formula  symmetry  system  theory  remark  result  lab value
β-TiCu₃  -  uniaxially strained by -1% along [010]  EAM (force field)  without LO-TO splitting  highest Γ-point phonon frequency 284 1/cm  -
tetragonal InAl₂P₃  I-4m2  external pressure of 8 GPa  PET-OMAD-S (machine-learned potential)  -  average lattice thermal conductivity at room temperature 17.90 W/(m·K); phonon thermal conductivity perpendicular to the c-axis at room temperature 21.31 W/(m·K); mean phonon thermal conductivity κ_ph at room temperature, excluding phonon-isotope scattering 17.92 W/(m·K)  -
tetragonal YTi₂AlC  P4/mmm  -  PET-OMAD-S (machine-learned potential)  doubtful: the cell and its end members may not have kept one structure  ΔE_mix vs. Pm-3m Y₃AlC and Pm-3m Ti₃AlC 131.6 meV atom⁻¹  -
hexagonal RhAs  P6₃/mmc  -  DFT-PBEsol  -  volume 16 Å³/atom  RhAs (Pnma): volume = 15.09 Å³/atom (diffraction)
triclinic RbGaGeBrCl₅  P1  -  DFT-HSE06  doubtful: it includes the strain energy of another functional's geometry  ΔE_mix vs. P312 RbGaGeBr₆ and P312 RbGaGeCl₆ -3.039 meV atom⁻¹  -
tetragonal Au₅Cu  P4/mmm  -  MS-PBEl  -  volume 16 Å³/atom  -
tetragonal KCaAs  P4/nmm  -  SevenNet-l3i5 (machine-learned potential)  -  minimum optical phonon frequency ω_min at the Γ point (imaginary modes negative) 49.63 1/cm  -
hexagonal ordered V₂BSn₀.₅Ge₀.₅  P-6m2  -  DFT-r2SCAN  -  volume 13 Å³/atom  -
cubic MnAu₂Ga  Fm-3m  uniaxially strained by +2.4% along [110]  WC  -  magnetic moment per atom 1.0 Bohr magnetons per atom  -
tetragonal Ca₅Bi₂O₂  P4/mmm  -  DFT-r2SCAN  -  ΔE_f -2.0 eV/atom  -
cubic TaTiWMo  F-43m  -  MS2  -  volume 16 Å³/atom  -
CaSc2O4  Cmcm  -  DFT-PBEsol  -  Debye temperature from elastic constants 684.4 K  -
trigonal ordered NbMoS₀.₅Se₃.₅  P3m1  -  HISS  -  calculated band-gap energy 0.0 eV  -
15R-ZnS  -  (0001) plane strained biaxially by +1.6%  DFT-r2SCAN  without LO-TO splitting  highest Γ-point phonon frequency 335 1/cm  unstrained ZnS (F-43m): highest zone-centre phonon = 278 cm⁻¹ (at 16 K, by Raman scattering)
hexagonal IrAl₂  P-62m  -  DFT-r2SCAN  -  density of electronic states g(E) within roughly 0.2 eV on either side of the Fermi level 0.219 states/eV per atom  -
Sc3Zr3Ru3Cu2Pt  Imm2  -  DFT-PBEsol  -  average bond length from Cu to its 8 closest atoms 2.781 angstrom  -
triclinic Ag₂AlAsS₄  P1  -  DFT-PBEsol  -  v_t (polycrystal) 1.837 km s⁻¹; Debye temperature from elastic constants 223.3 K  -
trigonal RbAg₃Te₂  P-3m1  -  DFT (LDA)  -  static k value 8  -
hexagonal CrS  P6₃/mmc  keeping the CrSe lattice  DFT (LDA)  -  magnetic moment per atom 1.5 Bohr magnetons per atom  -
tetragonal ZrVBi  I4/mmm  keeping the ZrVSb lattice  DFT-HSE06  -  minimum optical phonon frequency ω_min at the Γ point (imaginary modes negative) 77.27 1/cm  -
tetragonal Y₂TiAlC  P4/mmm  -  DFT (LDA)  -  density of electronic states g(E) within roughly 0.4 eV on either side of the Fermi level 0.767 states/eV per atom; highest zone-center phonon frequency of the computed cell 530.4 1/cm; G_VRH 76.67 GPa; isotropic Young's modulus in the Voigt–Reuss–Hill (VRH) scheme 185.6 GPa; Poisson's ratio ν_H in the Hill approximation 0.211; polycrystalline longitudinal elastic wave velocity v_l 6.761 km s⁻¹  -
tetragonal Y₄NbV₃Si₄  I-42m  -  DFT-PBEsol  -  ΔE_f -0.6 eV/atom  -
In2TeS4  C2/m  -0.75% biaxial strain in the (001) plane  RS-DDH  -  calculated direct band gap 2.117 eV  -
orthorhombic YGa₃N₄  Pmm2  keeping the InGa₃N₄ lattice  DD-r²SCANH  -  calculated direct band gap 3.530 eV  -
Ti2HfMoC4  P2/m  -  DFT-PBEsol  -  volume 10 Å³/atom  -
trigonal RbK₂I₃  P-3m1  -  DFT-r2SCAN  -  CBM effective mass 0.34 m0  -
tetragonal ordered Zr₃ZnAl₀.₅In₁.₅  I4mm  -  DFT-HSE06  -  ΔE_f -0.4 eV/atom  -
monoclinic Ga₂Al₂N₃Sb  Cm  -  HSE03+SOC  -  volume 15 Å³/atom  -
orthorhombic CsRbAsBr₅  Imm2  -  DFT (LDA)  doubtful: it includes the strain energy of another functional's geometry  ΔE_mix vs. I4mm Cs₂AsBr₅ and I4mm Rb₂AsBr₅ 2.891 meV atom⁻¹  -
trigonal Cd₃Hg₃Se₅Te  P3m1  -  DFT-PBEsol  -  ΔE_f -0.4 eV/atom  -
trigonal ordered In₀.₅Ga₀.₅P  P3m1  -  SCAN  -  ΔE_f -0.3 eV/atom  -
monoclinic ordered MgSe₀.₁₂₅S₀.₁₂₅Te₀.₇₅  Pm  uniaxially strained by -1% along [010]  DFT-r2SCAN  -  volume 31 Å³/atom  -